First-principles data

[DFT (PBEsol)] Mg4Ga2O7 [P6_3/mmc], pressurized to 8 GPa: change in volume = -4.781 %
[DFT (PBE)] Ba3ZrTi2O9 [Pmm2], shear strain of +2.25% between the [100] and [010] directions: energy relative to the unstrained cell = 2.215 meV/atom, shear stress = 2.256 GPa
[DFT (PBE)] YFe4Co2Sn6 [Immm]: energy of formation = -0.10 eV/atom
[DFT (PBEsol)] MnSiN2 (manganese silicon nitride) [Cm], -4.5% uniaxial strain parallel to [001]: lattice constant a = 4.984 Å, lattice constant b = 2.859 Å, lattice constant c = 5.183 Å, density = 4.993 g/cm³, mean distance to the nearest neighbour = 1.757 Å, shortest distance from Si to its first shell of neighbours = 1.683 Å; vs expt.: unstrained MnSiN2 (β-NaFeO2 type, Pna21): density 4.22 g/cm³ (directly measured, not X-ray)
[WC] rock-salt potassium fluoride: mean electron mass = 0.54 m_e
[PET-OMat-S (machine-learned potential)] Nb2O5 (diniobium pentoxide) [Pmmn]: volume = 14.7 Å³/atom; vs expt.: Nb2O5 (C2/c): volume 11.91 Å³/atom (diffraction)
[r2SCAN meta-GGA] α-LiBi, pressurized to 4 GPa: theoretical band gap = 0.00 eV; vs expt.: LiBi (P4/mmm) at ambient pressure: band gap 0 eV (a metal, no gap)
[LAK] BiTaC2 [P6_3mc] (remark: doubtful: it includes the strain energy of another functional's geometry): energy of formation = 0.70 eV/atom
[HSEsol] LaGd3S6 [P3m1]: theoretical band gap = 2.53 eV
[DFT (PBE)] CoCuAl2 [P4/mmm], pressurized to 2.5 GPa: volume = 12.3 Å³/atom
[DFT (PBE)] K2Na3Ag3Se4 [Cm], under biaxial strain of -2% in the (001) plane: lattice constant a = 17.28 Å, lattice constant b = 4.546 Å, lattice constant c = 9.902 Å, density = 3.854 g/cm³, mean distance to the nearest neighbour = 2.757 Å, shortest distance from Se to its first shell of neighbours = 2.489 Å
[DFT-LDA] Al2AsBi [P3m1]: bulk modulus = 56 GPa
[PBE+D3] BiSb3Se3Te3 [R3m], +1.6% [100] uniaxial strain, lateral dimensions fixed: energy relative to the unstrained cell = 2.105 meV/atom, uniaxial stress, positive in tension = 1.271 GPa
[DFT-LDA] SiGe5 [I-4m2]: lowest optical phonon at the zone centre (negative if imaginary) = 77.44 cm⁻¹
[r2SCAN meta-GGA] Zn2HgSeTe2 [I-4m2]: theoretical smallest direct gap = 0.684 eV
[DFT (PBEsol)] Ga2AlN3 [P3m1], +3% biaxial strain in the (0001) plane, other dimensions held: mean electron mass = 0.17 m_e
[EAM (force field)] FeCo3PdNi3 [P-4m2], +1.2% uniaxial strain parallel to [001]: volume = 11.7 Å³/atom
[PBE+D3(BJ)] In5Ga3Se5S3 [Pm], under biaxial strain of +3% in the (001) plane (remark: doubtful: the gap is so narrow that the bands may be crossed or inverted): theoretical band gap = 0.08 eV
[PET-OMAD-S (machine-learned potential)] Ti3VC2N2 [R-3m] (remark: without LO-TO splitting): top optical phonon = 710 cm-1
[DFT (PBEsol)] MgZnO2 [Pmn2_1], -2.4% uniaxial strain parallel to [001]: volume = 11.8 Å³/atom
[DFT (PBEsol)] HfSn3Se8 [I-42m], -1.5% biaxial strain in the (001) plane: volume = 24.6 Å³/atom
[DFT (PBEsol)] CdAgPO4 [Cmcm], under biaxial strain of -1.5% in the (001) plane: volume = 12.2 Å³/atom
[DFT (PBEsol)] AgGaO2 (silver gallate) [P6_3/mmc], keeping the AgAlO2 lattice: mean distance to the nearest neighbour = 1.969 Å, mean distance from the Ga site to its 6 nearest neighbours = 1.949 Å
[PET-OMat-S (machine-learned potential)] LaGa2 [P6/mmm], +1% biaxial strain in the (0001) plane: volume = 24.4 Å³/atom; vs expt.: unstrained LaGa2 (P6/mmm): volume 23.72 Å³/atom (293 K, diffraction)